| crystal | symmetry | case | measured | theory | remark | result |
|---|---|---|---|---|---|---|
| HfAl$_2$PbO$_6$ | No. 155 | - | - | HSE06@PBE | - | theoretical E$_g$^dir 4.606 eV |
| SnZrBa$_2$O$_6$ | No. 225 | on the lattice of Ba2TiSnO6 | - | mBJ | doubtful | harmonic average of the effective mass of holes over crystal directions 1.259 m0 |
| BAlP2 | P-4m2 | - | - | DFT (PBE) | - | crystal density 2.586 g/cm^3; average nearest-neighbor distance 2.126 angstrom; unit cell dimension a 3.497 angstrom; c lattice constant 5.238 angstrom; mean bond length between the P site and its 4 nearest neighbours 2.192 angstrom |
| alpha-AlH$_3$ | - | +2% uniaxial strain along [0001] | - | PET-OMAD-S (machine-learned potential) | without LO-TO splitting | top zone-centre optical mode 1916 cm⁻¹ |
| Ge$_2$N$_2$O | No. 36 | +3% uniaxial strain along [010] | Ge2N2O (Cmc21): a = 9.312, b = 5.755, c = 5.105 Å (diffraction, on the paper's own axes) | DFT (PBEsol) | - | unit cell dimension a 9.307 angstrom; unit-cell parameter b 5.969 angstrom; c lattice constant 5.134 angstrom; crystal density 4.408 g/cm^3; longest N bond length in the first coordination shell 1.856 angstrom; average strain perpendicular to the loading direction -0.448 % |
| Al$_4$Mn | No. 229 | - | - | DFT (PBEsol) | - | cell volume per atom 17 A^3/atom |
| BiSnSbSe$_4$ | No. 160 | +2% uniaxial strain along [0001], other dimensions held | - | DFT (r2SCAN) | - | DOS within ~0.2 eV of E$_F$ 0.392 states/eV per atom; energy relative to the unstrained structure 0.981 meV per atom; uniaxial stress (tension positive) 0.540 GPa |
| ordered Ge$_{0.875}$Si$_{0.125}$ | No. 156 | - | - | DFT (PBEsol) | - | unit cell dimension a 3.987 angstrom; c lattice constant 13.09 angstrom; crystal density 4.941 g/cm^3; average nearest-neighbor distance 2.441 angstrom |
| α-AlAgO$_2$ | - | - | - | DFT (r2SCAN) | - | theoretical E$_g$^dir 3.389 eV |
| ordered Hf$_{0.5}$Zr$_{0.5}$Cl$_4$ | No. 3 | -1% biaxial strain in the (100) plane | - | PBE+D3(BJ) | doubtful | conduction-band effective mass 5.52 m0 |
| ZnSiN$_2$ | No. 187 | - | - | DFT (PBE) | without LO-TO splitting | top zone-centre optical mode 568 cm⁻¹ |
| CuAl | Pm-3m | - | CuAl (C2/m): volume 14.03 Å³/atom (diffraction) | DFT (LDA) | - | cell volume per atom 13 A^3/atom |
| Pb2SSe | R-3m | - | PbS0.5Se0.5 (alloy, Fm-3m): band gap 0.33 eV (300 K) | MS2 | - | theoretical energy gap 0.4 eV |
| InAl$_2$AsBi$_2$ | No. 8 | - | - | PET-OMAD-S (machine-learned potential) | - | G$_{VRH}$ 20.35 GPa; polycrystalline Young's modulus (Hill) 53.06 GPa; ν$_{VRH}$ 0.304; longitudinal sound velocity v$_l$ (polycrystalline) 3.456 km s⁻¹; aggregate shear-wave velocity V$_S$ 1.835 km s⁻¹; θ$_D$^el 195.8 K |
| InGaAsSb | R3m | on the lattice of InGaPSb | - | DFT (PBEsol) | doubtful: the gap is so narrow that the bands may be crossed or inverted | theoretical E$_g$^dir 0.023 eV |
| PtZrS$_4$ | No. 10 | - | - | HSE06@PBE | - | theoretical energy gap 1.2 eV |
| ordered AlAs$_{0.5}$P$_{0.5}$ | No. 160 | - | - | PBEsol0 | - | theoretical E$_g$^dir 3.659 eV |
| Al$_2$CuAg | No. 8 | - | - | DFT (PBE) | - | DOS within ~0.2 eV of E$_F$ 0.326 states/eV per atom; avg. Fermi velocity v$_F$ 9.971 10⁵ m/s |
| VZrCN | P3m1 | on the lattice of VNbCN | - | DFT (PBEsol) | - | average nearest-neighbor distance 2.105 angstrom; mean bond length between the Zr site and its 6 nearest neighbours 2.253 angstrom |
| SnSi$_{11}$ | No. 8 | - | - | GFN1-xTB (tight binding) | doubtful | conduction-band effective mass 0.39 m0 |
| EuSiSb$_2$ | No. 156 | - | - | SCAN | - | net spin moment 2.0 μB per atom |
| TiSnPb$_2$O$_6$ | No. 225 | at 3 GPa | - | r2SCAN+SOC | - | G$_{VRH}$ 57.36 GPa; polycrystalline Young's modulus (Hill) 156.7 GPa; stiffness matrix element C11 325.9 GPa; stiffness matrix element C12 129.2 GPa; stiffness matrix element C44 39.35 GPa |
| MgSnN2 | I-42d | - | - | PET-OMAD-S+D3(BJ) (machine-learned potential) | - | bulk modulus K 132 GPa |
| orthorhombic tridymite (SiO2) | C2221 | -0.8% biaxial strain in the (100) plane | SiO2 (C2221): a = 5.034, b = 8.755, c = 8.212 Å (diffraction, on the paper's own axes); unstrained SiO2 (α-tridymite, C2221): density 2.26 g/cm³ (natural mineral) | DFT (PBEsol) | - | unit cell dimension a 4.977 angstrom; unit-cell parameter b 8.804 angstrom; c lattice constant 8.251 angstrom; crystal density 2.207 g/cm^3; average nearest-neighbor distance 1.614 angstrom; minimum first-shell distance around Si 1.609 angstrom |